ZrGeSi2O8 (C2), C2 order with 100% unlike pairs
functional: GGA-PBEsol
mean atomic volume: 17.1 Å3/atom

ordered ZnS0.5Se0.5 (No. 156)
functional: GGA-PBEsol
mean atomic volume: 20.8 Å3/atom

phosphorus pentafluoride (PF5) (No. 194)
functional: PBEsol+D3(BJ)
mean atomic volume: 12.0 Å3/atom

NaAgClBr (No. 160), (0001) in-plane biaxial strain of -0.75%
functional: GGA-PBEsol
mean atomic volume: 22.6 Å3/atom

Al5InN6 (No. 12)
functional: PET-OMat-S (machine-learned potential)
mean atomic volume: 9.3 Å3/atom

Sr2AlSbO6 (Fm-3m), at 20 GPa
functional: GGA-PBE
mean atomic volume: 11.0 Å3/atom

BaSrCd4As4 (P-3m1), at 2 GPa
functional: GGA-PBE
mean atomic volume: 26.3 Å3/atom

PbSi5N8 (Pm)
functional: GGA-PBE
mean atomic volume: 11.6 Å3/atom

Cu2PbTiO4 (No. 119), under 10 GPa
functional: PET-OMat-S (machine-learned potential)
mean atomic volume: 12.3 Å3/atom

AlB2-type LuB2 (P6/mmm), -1.5% biaxial strain in the (0001) plane
functional: PET-MAD-S 1.6 (machine-learned potential)
mean atomic volume: 10.8 Å3/atom
measured: unstrained LuB2 (P6/mmm): volume 11.26 Å³/atom (diffraction)

PtPdSi2 (Pmn21), +1.5% uniaxial strain along [010]
functional: PET-MAD-S 1.6 (machine-learned potential)
mean atomic volume: 15.0 Å3/atom

AlB3N4 (No. 25), under 1.5 GPa
functional: PET-OMAD-S+D3(BJ) (machine-learned potential)
mean atomic volume: 9.2 Å3/atom